DFT results

Task: estimate the GW (G₀W₀@LDA) result for cubic CsPbCl3 [Pm-3m] (+1% biaxial strain in the (001) plane).
Answer: computed lowest direct bandgap 3.451 eV

Q: What does DFT-HSE06 give for rhombohedral BiBa2SbO6?
A: The computed lowest direct bandgap is 3.977 eV and the hole conductivity effective mass (directional harmonic mean) is 0.683 m₀.

Q: What does DFT-HSE06 give for rhombohedral TlZnN3O6 [R3] (using the CdTlN3O6 cell parameters)?
A: The computed lowest direct bandgap is 4.083 eV.

Q: What does N12-SX give for orthorhombic Ag3ClI2 [Imm2]?
A: The computed lowest direct bandgap is 2.248 eV.

Q: What does PBE0 give for orthorhombic ZnCdTe2 [Pna21]?
A: The computed lowest direct bandgap is 2.445 eV.

In the lab, Zn0.8Mg0.2O (alloy, Fm-3m) shows a smallest direct gap of 4.73 eV (film, abstract says band gap).
Q: What does MS0 give for MgZn4O5 [Immm] (+2% biaxial strain in the (001) plane, other dimensions held)?
A: The computed lowest direct bandgap is 1.465 eV.

Task: estimate the M08-HX result for triclinic GaSe2 [P1].
Answer: computed lowest direct bandgap 4.014 eV

Task: estimate the DFT (LDA) result for monoclinic Sb4SeSTe4 [Pm] (remark: doubtful: the gap is so narrow that the bands may be crossed or inverted).
Answer: computed lowest direct bandgap 0.170 eV

Q: What does GW (G₀W₀@r2SCAN) give for triclinic C8H6CrSe4 [P-1]?
A: The computed lowest direct bandgap is 2.873 eV.

Q: What does GLLB-SC give for trigonal Mo2W2SeTe7 [P3m1] (+2% axial strain in the [1-100] direction)?
A: The computed lowest direct bandgap is 0.541 eV.

Q: What does DFT-HSE06 give for BTe [Fmm2] (+2.25% shear strain between [010] and [100]) (remark: doubtful: the k-points may have missed a band edge, or a crossing of bands)?
A: The computed lowest direct bandgap is 3.191 eV.

Q: What does rVV10 give for trigonal SiBi4Se7 [P-3m1]?
A: The computed lowest direct bandgap is 0.226 eV.